Simulation summary

MACE-MPA-0 (machine-learned potential) predicts that CrB-type CaSi in Cmcm has a volume of 23.6 Å³ per atom. As measured, it has a volume of 24.22 Å³/atom (diffraction).
DFT (PBE) gives Fe4GeSi3 in R3 (-1% biaxial strain in the (0001) plane) a volume of 11.2 Å³ per atom.
PET-MAD-S 1.6 (machine-learned potential) gives rhombohedral ScInGa2O6 in R3 (+1.5% biaxial strain in the (0001) plane) a volume of 11.0 Å³ per atom.
r2SCAN meta-GGA gives orthorhombic LuAlZr2O7 in Imma an E_form of -3.24 eV per atom.
PET-OMat-S (machine-learned potential) predicts that CaF2-type PtAl2 (remark: without LO-TO splitting) has a top zone-centre optical mode of 269 1/cm.
DFT (PBEsol) gives orthorhombic Zr2CoNiIn in Cmmm (+1.5% biaxial strain in the (001) plane) a maximum first-shell bond length around zirconium of 2.723 Å and a relative change in the (001) interplanar spacing of -1.551 %.
DFT (PBEsol) predicts that tetragonal CaZnTi2O6 in P4/mmm (remark: doubtful) has a hole effective mass mh* harmonically averaged over directions of 1.394 m₀.
rigid-ion Morse (force field) predicts that orthorhombic SnSi3O8 in Cmmm (Cmm2 order) has a volume of 9.2 Å³ per atom.
DFT (PBEsol) gives trigonal GaGe2BiSe5 in P3m1 a density of electronic states g(E) within roughly 0.2 eV on either side of the Fermi level of 0.282 states/eV per atom.
DFT (PBEsol) gives an atomically thin sheet of SnSe (+3% biaxial strain in its plane) a strain energy Es of 14.13 meV/atom and an average in-plane stress (tensile positive) of 1.624 N/m.
EAM (force field) predicts that cubic ZrW2 in Fd-3m (-3.6% biaxial strain in the (001) plane) has a strain energy Es of 59.24 meV/atom and a mean in-plane stress σ∥ (positive = tensile) of -14.84 GPa.
DFT (PBEsol) gives monoclinic GeSi3O8 in C2/m (+1% biaxial strain in the (100) plane, other dimensions held) (remark: doubtful) a strain energy Es of 3.248 meV/atom.
PET-MAD-S 1.6 (machine-learned potential) predicts that anatase TiO2 in I41/amd (+2.4% uniaxial strain along [001], other dimensions held) has a strain energy Es of 3.688 meV/atom and an axial stress under uniaxial loading (tensile positive) of 4.425 GPa.
PET-OMAD-S (machine-learned potential) predicts that rhombohedral Sn3Si7 in R3m has a bulk modulus K of 67 GPa.
DFT (PBE) predicts that an atomically thin sheet of InS (+2.4% biaxial strain in its plane) has a computed direct band gap of 1.688 eV.
MACE-MPA-0 (machine-learned potential) gives BaSrTi2O6 in R3m (-1.6% biaxial strain in the (0001) plane) a strain energy Es of 6.894 meV/atom and a mean in-plane stress σ∥ (positive = tensile) of -5.520 GPa.
revPBE+D3(BJ) gives B2 AuMg (+1.2% uniaxial strain along [001]) a volume of 16.6 Å³ per atom. As measured, unstrained AuMg (Pm-3m) has a volume of 17.31 Å³/atom (diffraction).
PBE+D3(BJ) predicts that Mo2Se3Te in P3m1 has a mass density of 7.417 g/cm^3, a mean nearest-neighbor separation of 2.562 Å, a cell parameter a of 3.331 Å, a c of 25.92 Å and a mean bond length between the Mo site and its 6 nearest neighbours of 2.577 Å.
DFT (PBEsol) gives monoclinic CoAu2AgSn4 in P2/m (+1% uniaxial strain along [010], other dimensions held) a total magnetic moment per atom of 0.05 Bohr magnetons per atom.
PET-MAD-S 1.6 (machine-learned potential) predicts that monoclinic PdNi3Ge2Si2 in Pm has a volume of 13.4 Å³ per atom.
rigid-ion Morse (force field) gives tetragonal BaTiO3 in P4mm (-1% uniaxial strain along [100]) (remark: doubtful) a volume of 12.8 Å³ per atom. In the lab, unstrained BaTiO3 (P4mm) shows a volume of 12.86 Å³/atom (diffraction).
DFT-LDA gives Cu6Cr2O8BrCl in P4mm a density of electronic states g(E) within roughly 0.4 eV on either side of the Fermi level of 0.363 states/eV per atom.
DFT (PBEsol) predicts that TiSiO4 in Cmmm has a computed direct band gap of 1.046 eV.
DFT (PBE) gives trigonal Au4Ag2Pd3Sb3 in P3m1 a density of electronic states g(E) within roughly 0.4 eV on either side of the Fermi level of 0.504 states/eV per atom.